Simulation summary

NSi₃Ti₅ (P6₃/mcm, hexagonal), neutral vacant Ti site (VTi) (17-fold site), 36-atom host supercell by r²SCAN → largest shift of a host atom 0.098 Å
HfS2 (R-3m), sheet, 1 layer by rVV10 → hole mass (harmonic mean over directions) 0.261 m_e
La2Ni4SbAs3 (P-4m2), Ga substituting for Sb, 1 in 4 by MACE-MPA-0 (machine-learned potential) → substitution energy -0.41 eV
N₂Sc₄Se₃ (C2/m, monoclinic), Ge atom occupying a N lattice site (GeN), substituted fraction x = 1/6 by HISS → calculated gap between filled and empty levels 0.919 eV, net spin moment of the cell 1 μB, largest spin moment on one atom 0.307 μB
Mo₂Ta₅ (C2/m, monoclinic) by GGA-PBEsol (remark: without LO-TO splitting) → highest zone-center phonon 224 cm⁻¹
Ba3Fe2AlO9 (P-3m1) by HSE → density of states within about 0.4 eV of the Fermi level 0.160 states/eV per atom, spin polarisation near the Fermi level 73.35 %, largest spin moment on one atom 3.490 μB
CsIO3 (Pmn21), S substituting for O (5-fold site), 1 in 18 by HSE → calculated widest gap near the Fermi level 4.204 eV, calculated gap between filled and empty levels 4.204 eV; vs measured: undoped CsIO3 (R3m): band gap = 4.2 eV (powder)
Ag₃Cl₅ (C2/m, monoclinic) by GGA-PBEsol → density of states within about 0.4 eV of the Fermi level 0.377 states/eV per atom
BeS₃Te₂Zn₄ (R3m, rhombohedral), (112̄0) surface, film thickness 5.9 Å by r2SCAN+rVV10+SOC (remark: doubtful: it includes the strain energy of another functional's geometry) → surface energy 0.39 J/m²
CaPtZn₃, slab model of the (110) surface, t_film ≈ 10 Å, surface ∥ parent {112}_tet, La replacing the outermost Ca by EV93 → density of states within about 0.2 eV of the Fermi level 0.492 states/eV per atom
Li2RaGeTe2Se2 (Fmm2) by HSE → formation energy -1.11 eV per atom
Na5HCl4 (R-3m), (11-20) surface, 3.9 Å film by PBEsol+D3 (remark: doubtful: it includes the strain energy of another functional's geometry) → surface energy 0.48 J/m²